compound & space group & case & method & remark & result & measured \\
\hline
Cu2O & Pn-3m & +1.5% shear strain between [110] and [001] & PBEsol & without LO-TO splitting & maximum zone-center phonon frequency (no LO-TO splitting) 654 cm-1 & unstrained Cu2O (cuprite, Pn-3m): highest zone-centre phonon 605 cm⁻¹ (single crystal, infrared reflectance with Kramers-Kronig transformation) \\
LiNbO3-type ZnGeO$_3$ & R3c & +1% uniaxial strain along [11-20] & PBEsol & without LO-TO splitting & maximum zone-center phonon frequency (no LO-TO splitting) 709 cm-1 & - \\
orthorhombic Al1 In1 Mg1 Se4 & Imma & - & PBEsol & - & bulk modulus B 61 GPa & - \\
orthorhombic Cs3 H4 K1 & Cmmm & - & PET-OMat-S (machine-learned potential) & - & atomic volume 30.8 Å³ per atom & - \\
Pt3SeS3Te2 & P3m1 & -2.4% biaxial strain in the (0001) plane & rVV10 & - & computed electronic band gap 0.00 eV & - \\
Sn3SiO8 & R-3 & - & PBEsol & - & atomic volume 10.1 Å³ per atom & - \\
VHgBr4 & C2/m & - & rVV10 & not the ground state & E$_f$ -0.90 eV atom⁻¹ & - \\
tetragonal O6 Sc1 Ta1 Zr1 & P4$_2$nm & - & B1WC & - & computed E$_g$ (direct) 4.906 eV & - \\
orthorhombic As1 Au1 Cs1 Rb1 & Ama2 & - & PET-MAD-S 1.6 (machine-learned potential) & - & bulk modulus B 17 GPa & - \\
rhombohedral F6 K1 Ta1 & R$\bar{3}$ & - & PBEsol & - & bulk modulus B 15 GPa & - \\
trigonal In2 S3 Y1 & P$\bar{3}$m1 & - & TM & - & D(E) averaged from about 0.2 eV below to about 0.2 eV above E$_F$ 0.388 states/eV per atom & - \\
tetragonal Cu1 Hf3 Rh2 & P4/mmm & on the lattice of Hf3Co2Cu & PBEsol & without LO-TO splitting & maximum zone-center phonon frequency (no LO-TO splitting) 182 cm-1 & - \\
orthorhombic Ga1 Li1 Mg1 O3 & Imm2 & - & PBEsol & - & G$_{Hill}$ 105.9 GPa; Young's modulus E in the Hill approximation 256.4 GPa; Poisson's ratio (Voigt–Reuss–Hill average) 0.210; longitudinal acoustic velocity (polycrystalline average) 7.886 km/s; transverse elastic wave velocity in the polycrystal 4.776 km/s & - \\
zinc-blende BP & - & +1.5% shear strain between [110] and [001] & GFN1-xTB (tight binding) & - & lowest zone-center optical phonon frequency (negative if imaginary) 775.8 cm-1 & - \\
tetragonal Cs2 Mg1 Sn1 Te4 & I$\bar{4}$2m & - & r²SCAN & - & ε(0) 8.1 & - \\
ZrTe2S6 & C2/m & -1% biaxial strain in the (001) plane & TM & - & computed E$_g$ (direct) 1.014 eV & - \\
trigonal Al2 Ga1 In3 N6 & P3m1 & - & PET-MAD-S 1.6+D3(BJ) (machine-learned potential) & without LO-TO splitting & maximum zone-center phonon frequency (no LO-TO splitting) 810 cm-1 & - \\
tetragonal Cu1 O1 Rb1 & I4/mmm & - & r²SCAN & - & computed electronic band gap 1.49 eV & - \\
chalcopyrite ZnSiP2 & I-42d & - & vdW-DF & - & E$_f$ -0.30 eV atom⁻¹ & formation enthalpy -123.9 kJ/mol \\
orthorhombic Co2 Mn1 Sn3 & Cmmm & +2% biaxial strain in the (100) plane, other dimensions held & OFR2 & - & D(E) averaged from about 0.2 eV below to about 0.2 eV above E$_F$ 0.577 states/eV per atom; DOS spin polarization near E$_F$ 20.74 %; largest on-site spin moment 3.101 Bohr magnetons & - \\
tetragonal Be1 Cd4 S5 & I$\bar{4}$ & - & r²SCAN & - & atomic volume 22.6 Å³ per atom & - \\
tetragonal Fe1 Ga1 Mn2 & P4/mmm & - & MACE-MPA-0 (machine-learned potential) & - & elastic tensor component C$_{44}$ 117.3 GPa; Poisson's ratio (Voigt–Reuss–Hill average) 0.317; longitudinal acoustic velocity (polycrystalline average) 5.197 km/s; transverse elastic wave velocity in the polycrystal 2.689 km/s; elastic Debye temperature θ$_D$ 383.5 K & - \\
L10 NiFe & P4/mmm & - & PBEsol & doubtful & mean carrier speed at the Fermi energy 4.507 10⁵ m/s & - \\
orthorhombic C1 Si1 & I2$_1$2$_1$2$_1$ & -1% biaxial strain in the (001) plane & Tersoff (force field) & doubtful: it relaxed to a cell whose proportions differ from the given one's by over 8% & strain energy 2.502 meV atom⁻¹; average in-plane normal stress (+ tensile, − compressive) -3.622 GPa & - \\